Calculated properties

| Formula | Space group | Method | Result | measured |
|---|---|---|---|---|
| NbTiSn2Se8 | C2/m, #12 | PET-OMat-S (machine-learned potential) | volume 26.5 Å3/atom | - |
| PbHfO3 | P63/mmc, #194 | SevenNet-0 (machine-learned potential) | volume 15.0 Å3/atom | PbHfO3 (Pbam): volume 14.12 Å³/atom (diffraction) |
| Ge2Si11C | Imm2, #44 | r²SCAN | longest Ge–neighbour distance in the first coordination sphere 2.362 angstrom | - |
| Ni3ZnAl2 | P4/mmm, #123 | LAK | theoretical electronic band gap 0.00 eV | - |